First-principles data

When a neutral vacant cobalt site (Va_Co) (site 1 of 3) in Nb-Mo-Co compound NbMoCo4 in R-3m (36-atom host supercell) is calculated with DFT (PBEsol), the mean outward shift of the defect site's first shell of neighbours is -0.043 Å and the largest shift of a host atom is 0.205 Å.
We ran r2SCAN meta-GGA on SrAgAl5Ga in P4mm and found that its volume is 20.2 Å³ per atom.
When CuInSe2 in I-42m is calculated with PET-MAD-S 1.6 (machine-learned potential), the shear modulus (Hill average) is 9.76 GPa, the Young's modulus (Hill average) is 25.69 GPa, the elastic constant C11 is 38.25 GPa, the elastic constant C12 is 27.18 GPa, the elastic constant C13 is 13.67 GPa and the elastic constant C33 is 30.44 GPa. When CuInSe2 (I-42d) is measured, the shear modulus is 21.81 GPa (polycrystal, 295 K, from pulse-echo speeds of sound). When CuInSe2 (chalcopyrite, I-42d) is measured, the Young's modulus is 68.8 GPa (ultrasound).
When a neutral native aluminum interstitial (Al_i) in Sr-Zn-Al compound Sr2Zn7Al in P-4m2 (30-atom host supercell) is calculated with DFT-LDA, the density of states within about 0.4 eV of the Fermi level is 0.434 states/eV per atom.
We ran r2SCAN meta-GGA on the (101) surface of CaMg5La4 in P4/mmm (15.4 Å film) and found that its mean distance to the nearest neighbour is 3.403 Å, its distance between the film's outermost nuclei is 14.83 Å and its shortest distance between two atoms is 3.346 Å.
We ran WC on the (010) surface plane of Rh-Co-Pt compound RhCo4Pt3 in C2/m (film thickness 4.0 Å) and found that its work function is 4.74 eV.
When a (110)-oriented film of Hf-Fe-Rh-Al compound HfFeRhAl (thickness ~9 Å, Ga replacing the outermost Al atoms) is calculated with HSE06 hybrid DFT, the calculated band gap is 0.00 eV.
We ran r2SCAN+SOC on the Ru-Ga-Al compound Ru3GaAl2 in Cmmm and found that its density of states within about 0.2 eV of the Fermi level is 0.772 states/eV per atom.
We ran PET-OMat-S (machine-learned potential) on tellurium-site bismuth (Bi_Te) (site 7 of 8) in Hg10SSeTe8 in P1 (substituted fraction x = 1/16) and found that its substitution energy is 1.05 eV.
We ran AM05 on indium-site lead (Pb_In) in La-Pt-In compound La2Pt2In in P4/mbm (substituted fraction x = 1/6) (remark: doubtful: it includes the strain energy of another functional's geometry) and found that its substitution energy is 0.05 eV.
When a neutral vacant molybdenum site (Va_Mo) (site 2 of 2) in ordered W0.625Mo0.375 in P4/mmm (32-atom host supercell) is calculated with optB88-vdW, the density of states within about 0.4 eV of the Fermi level is 0.607 states/eV per atom.
When the (100) surface plane of Rh-Ga compound Rh3Ga in Pmmn (film thickness 8.7 Å) is calculated with HSE06 hybrid DFT, the calculated band gap is 0.00 eV.
We ran HSE06 hybrid DFT on the Zr-In-Al compound Zr3In2Al in P4/mmm and found that its elastic constant C33 is 165.1 GPa, its elastic constant C44 is 88.41 GPa, its Poisson's ratio (Hill average) is 0.252, its longitudinal speed of sound in a polycrystal is 5.156 km/s, its transverse speed of sound in a polycrystal is 2.968 km/s and its elastic Debye temperature is 356.0 K.
We ran r2SCAN meta-GGA on the (11-20) surface plane of CaHfO3 (calcium hafnate) in R-3 (film thickness 8.3 Å) and found that its calculated smallest direct gap is 4.411 eV.
When a (10-10)-oriented film of Sr-Pd-Sn-Bi compound Sr3PdSn3Bi2 (approximately 14 Å thick, indexed in the ordered unit cell, with Ba on the outermost Sr sites) is calculated with HSE06 hybrid DFT, the calculated band gap is 0.00 eV.
When neutral gallium on the arsenic site (Ga_As) in Ga4InAs2Sb3 in Cm (30-atom simulation cell, with respect to the elemental phases) is calculated with PET-OMAD-S (machine-learned potential), the formation energy is 1.45 eV.
When selenium-site iodine (I_Se) in chalcopyrite CuBSe2 (substituted fraction x = 1/16) is calculated with DFT (PBEsol), the net spin moment of the cell is 1 μB and the largest spin moment on one atom is 0.193 μB.
When ordered GaP0.8As0.2 in I-4m2 is calculated with MACE-MPA-0 (machine-learned potential), the volume is 21.4 Å³ per atom.
We ran PET-MAD-S 1.6 (machine-learned potential) on BaMgCu2 in P63/mmc and found that its lowest optical phonon at the zone centre (negative if imaginary) is 38.02 cm⁻¹.
When the (100) surface of Ba4LaO5 in I4 (17.1 Å film) is calculated with HSEsol (remark: doubtful: it includes the strain energy of another functional's geometry), the surface energy is 0.56 J/m².
We ran HSE06 hybrid DFT on the (100) surface plane of Fe3Al (triiron aluminide) in I4/mmm (film thickness 10.0 Å) and found that its largest spin moment on one atom is 3.176 μB.
When a (100)-oriented film of Ca-Cu-Ga compound Ca2Cu2Ga (thickness ~8 Å, Ba replacing the outermost Ca atoms) is calculated with HISS, the density of states within about 0.2 eV of the Fermi level is 0.470 states/eV per atom.
When a neutral vacant zirconium site (Va_Zr) (14-fold site) in Sc-Zr-Fe compound ScZr2Fe in P4mm (32-atom host supercell) is calculated with r2SCAN+rVV10, the density of states within about 0.4 eV of the Fermi level is 0.875 states/eV per atom.
We ran r2SCAN meta-GGA on a (0001)-oriented film of Ir-In compound Ir2In3 (thickness ~11 Å, Zn replacing the outermost In atoms) and found that its density of states within about 0.2 eV of the Fermi level is 0.423 states/eV per atom.
When nitrogen-site sulfur (S_N) (site 3 of 7) in scandium gallium aluminum nitride (ScGa3Al3N7) in Cm (substituted fraction x = 1/21) is calculated with vdW-DF2 (remark: doubtful: it includes the strain energy of another functional's geometry), the substitution energy is 2.23 eV.
When the (11-20) surface of Si5C3 in P3m1 (7.9 Å film) is calculated with DFT-LDA (remark: doubtful: it includes the strain energy of another functional's geometry), the surface energy is 1.55 J/m².
We ran HSE06 hybrid DFT on the (11-20) surface plane of cesium beryllium phosphide (Cs4BeP2) in R-3m (film thickness 6.0 Å) and found that its surface energy is 0.15 J/m².
We ran r2SCAN-L on Hf substituting for Ca in Ca2Pt7GaSi3 in I-4m2 (1 in 4) and found that its density of states within about 0.4 eV of the Fermi level is 0.326 states/eV per atom.
We ran PET-OMat-S (machine-learned potential) on iridium-site osmium (Os_Ir) (site 2 of 2) in magnesium iridium oxide (Mg3IrO6) in R-3 (substituted fraction x = 1/4) (remark: not the ground state) and found that its substitution energy is -1.76 eV.
When a neutral vacant tin site (Va_Sn) (8-fold site) in Sn2HfSiO8 in I-4m2 (48-atom host supercell) is calculated with DFT (PBEsol), the net spin moment of the cell is 4 μB and the largest spin moment on one atom is 0.355 μB.
We ran DFT (PBEsol) on MoCaSiO5 in C2/c (remark: doubtful: the moment doesn't fit the electron count, so bands are partly filled on this k-mesh) and found that its largest spin moment on one atom is 0.934 μB.
We ran PBEsol+D3(BJ) on silver-site lead (Pb_Ag) (site 3 of 3) in Cu3Ag3P2S8 in P1 (substituted fraction x = 1/6) and found that its net spin moment of the cell is 0.992 μB and its largest spin moment on one atom is 0.135 μB.